Simulation summary

ordered Mg$_{0.8}$Zn$_{0.2}$S$_{0.8}$Te$_{0.2}$ (space group I$\bar{4}$) / HSE / calculated smallest valence-to-conduction band gap at the same k-point 3.694 eV
MgCaO2 (space group R-3m) / r²SCAN / static relative permittivity 13
ordered Mg$_{0.5}$Hg$_{0.5}$S (space group P$\bar{4}$m2), under uniaxial strain of -1% in the [100] direction / GGA-PBEsol / frequency of the lowest Γ-point optical mode (negative values denote imaginary frequencies) 49.82 cm-1
InAl3Ga3P4Sb3 (space group Cm), +3% biaxial strain in the (001) plane, other dimensions held / r²SCAN / energy relative to the unstrained structure 20.76 meV atom⁻¹ / mean biaxial stress (tension positive) 4.238 GPa
HfFe5 (space group F-43m), at 5 GPa / r2SCAN+rVV10 / density of states N(E) averaged over approximately E$_F$ ± 0.2 eV 0.371 states/eV per atom / spin polarization near E$_F$ -31.43 % / maximum local spin moment 3.018 μB
ordered Sn$_{0.5}$Si$_{0.5}$HfO$_4$ (space group Immm) / TM / electron effective mass 0.39 m0
CaGaAlS$_4$ (space group P4/nbm), keeping the SrGaAlS$_4$ lattice / GGA-PBEsol / calculated energy band gap 2.3 eV
MgInBr2Cl (space group P4/mmm), +3% uniaxial strain along [110], other dimensions held / LDA (remark: without LO-TO splitting) / highest optical phonon frequency at Γ 366 cm-1
V2PtGa (space group P4/mmm) / GGA-PBEsol / C$_{13}$ 176.2 GPa / C$_{33}$ 291.3 GPa / C$_{44}$ 102.4 GPa / unscreened plasma energy averaged over polarisation directions 5.173 eV / in-plane Drude plasma frequency 5.655 eV / bare c-axis plasma frequency ω$_p$,c 4.038 eV
GaAl$_4$N$_2$As$_3$ (space group R3m), ε$_{biax}$ = +1.5% in the (0001) plane / SCAN+rVV10 / density of states N(E) averaged over approximately E$_F$ ± 0.2 eV 0.039 states/eV per atom / energy relative to the unstrained structure 5.286 meV atom⁻¹ / mean biaxial stress (tension positive) 2.833 GPa
tetraindium tritelluride (space group R$\bar{3}$m), keeping the Bi$_4$Te$_3$ lattice / GGA-PBEsol / density of states N(E) averaged over approximately E$_F$ ± 0.2 eV 0.486 states/eV per atom
NbPt$_4$ (space group I4/m) / MACE-MPA-0 (machine-learned potential) / E$_{form}$ -0.5 eV atom⁻¹
InAlO$_3$ (space group Pm$\bar{3}$m), keeping the LaAlO$_3$ lattice / HSE / calculated energy band gap 0.0 eV
tetragonal barium peroxide, under uniaxial strain of +1.5% in the [110] direction / LDA / calculated energy band gap 2.0 eV
ordered In$_{0.6}$Ga$_{0.4}$P$_{0.8}$Sb$_{0.2}$ (space group R3m) / GGA-PBEsol (remark: without LO-TO splitting) / highest optical phonon frequency at Γ 351 cm-1
Be$_3$CdSe$_2$Te$_2$ (space group C2) / TM (remark: doubtful) / electron effective mass 0.50 m0
alpha-Al$_4$SiC$_4$, (0001)-plane biaxial strain: +1.5%, cell clamped out of plane / r²SCAN / calculated smallest valence-to-conduction band gap at the same k-point 2.144 eV [experimental value: unstrained Al4SiC4 (hexagonal wurtzite-type Al4SiC4, P63mc): smallest direct gap = 3.2 eV (phase modulated spectroscopic ellipsometry)]
Mg$_5$CdTe$_2$SSe$_3$ (space group Pmm2) / r²SCAN / electron effective mass 0.27 m0
rhombohedral LN (space group R3c), ε$_{biax}$ = +1% in the (11$\bar{2}$0) plane / N12 / energy relative to the unstrained structure 1.117 meV atom⁻¹ / mean biaxial stress (tension positive) 2.391 GPa
VCoAs (space group P4/nmm) / N12 / Γ-point frequency of the computational cell's topmost phonon branch 320.8 cm-1
In$_3$Al$_3$N$_5$Sb (space group Cm) / optB88-vdW / calculated energy band gap 0.0 eV
Ir$_4$PdAuZn$_6$ (space group I4/mmm), under uniaxial strain of +1% in the [001] direction / PET-MAD-S 1.6 (machine-learned potential) / energy relative to the unstrained structure 0.584 meV atom⁻¹ / σ$_{uniaxial}$ (tensile > 0) 1.296 GPa
TiV3CN3 (space group Pm-3m) / GGA-PBEsol (remark: doubtful) / EPC constant λ 1.594 / electron mean free path at 300 K 1.284 nm
ordered MnS$_{0.25}$Te$_{0.75}$ (space group R3m) / PET-OMat-S (machine-learned potential) (remark: not the ground state) / mean atomic volume 29 Å³ per atom